DFT results

orthorhombic silver indium selenide(010) surface, 17.1 Å thick film | DFT-HSE06 | IP: 6.11 eV
ZrOTe (P4/nmm), sheet, 1 layer | DFT (LDA) | IP: 5.40 eV
TlBa₂PCl₂(11-20) surface (P-6m2), 6.7 Å thick film | DFT-PBEsol | IP: 2.76 eV
scheelite-type rubidium perrhenate(001) surface, 6.5 Å thick film | DFT-HSE06 | IP: 8.62 eV
At₂Br (C2), atomically thin sheet, number of layers: 3 | TASK | IP: 6.22 eV
KIO₂F₂ (potassium difluoroiodate) (Pca2₁), (100) surface, 4.1 Å thick film | mBEEF | IP: 7.51 eV
TlInF3 (I4/mmm), (100) surface, 8.6 Å film | DFT-r2SCAN | IP: 5.82 eV
InSbTe₂(11-20) surface (R3m), 8.6 Å thick film | DFT-r2SCAN | IP: 4.68 eV
anatase (titanium dioxide), (101) surface, 3.5 Å thick film | DFT-HSE06 | IP: 8.89 eV [experiment: ionisation energy = 8.07 eV ((101) face, photoelectron spectroscopy)]
indium hafnium oxide (In₂HfO₅) (Cmcm), (001) surface, 16.1 Å thick film | DFT-HSE06 | IP: 6.83 eV
HfLaSbO₆(11-20) surface (P312), 5.4 Å thick film | DFT-PBEsol | IP: 6.64 eV
ordered In₀.₇₅Ga₀.₂₅As(11-20) surface (P3m1), 10.5 Å thick film | PBEsol+D3(BJ) | IP: 5.03 eV